compound; symmetry; system; theory; cell volume per atom [Å³/atom]; measured
orthorhombic VLaN2Br2; Pmm2; -; PBE+D3(BJ); 20.9; -
hexagonal WTiO2; P-6; -; DFT (PBE); 11.1; -
tetragonal CeO2 (ceria); P42/mnm; -; DFT (PBE); 16.0; CeO2 (Fm-3m): volume 13.20 Å³/atom (diffraction)
MgZnO2; R3m; -; DFT (PBEsol); 11.9; -
quartz (silica); P3221; (0001) in-plane biaxial strain of -3%; RPBE; 13.2; unstrained SiO2 (P3221): volume 12.56 Å³/atom (298 K, diffraction)
NbZr2O6; P-3m1; +1.2% biaxial strain in the (0001) plane; PET-OMat-S (machine-learned potential); 11.1; -
tetragonal Zr2InRbO6; I-42m; under 4 GPa; DFT (PBE); 13.4; -
orthorhombic PdTiSi2; Pmc21; (100) in-plane biaxial strain of -0.5%; DFT (PBEsol); 14.5; -
Co3Al; Immm; -; DFT (PBE); 11.6; -
cubic SiC7; P-43m; -; revTPSS; 6.9; -
cubic KAsO3 (potassium metaarsenate); Fd-3m; under 12 GPa; PET-OMat-S (machine-learned potential); 11.7; KAsO3 (P21/c) at ambient pressure: volume 17.39 Å³/atom (300 K, diffraction)
orthorhombic ZrO2 (zirconia); Pca21; -1.5% [010] uniaxial strain; rigid-ion Morse (force field); 11.3; unstrained ZrO2 (Pca21): volume 11.28 Å³/atom (diffraction)